Within SCAN, Sc2V2O7 (C2/m) (spin-restricted) is found to have a calculated bandgap of 0.00 eV. Within vdW-DF3-opt1, PdAl2F8 (C2/m) (remark: doubtful: the gap is so narrow that the bands may be crossed or inverted) is found to have a calculated bandgap of 0.10 eV. HfZrPdS6 (P1) ((010) plane strained biaxially by -2%) was studied in HSE06+D3, where its calculated bandgap equals 1.33 eV. InB3N4 (Amm2) was studied in HSE06 hybrid DFT, where its calculated bandgap equals 1.82 eV. Cs6OSe2 (P-3m1) (under 1.5 GPa) was studied in DFT (PBEsol), where its calculated bandgap equals 2.12 eV. MgV2O2F8 (C2/m) (+2% biaxial strain in the (001) plane, other dimensions held) was studied in HSE06+D3, where its calculated bandgap equals 5.49 eV. Within optB88-vdW, CuAlSe2 (copper aluminum selenide) (R3m) is found to have a calculated bandgap of 0.00 eV. Experiment gives CuAlSe2 (I-42d) a band gap of 2.67 eV (295 K). Within r2SCAN meta-GGA, IrAlO4 (P-421m) is found to have a calculated bandgap of 0.00 eV.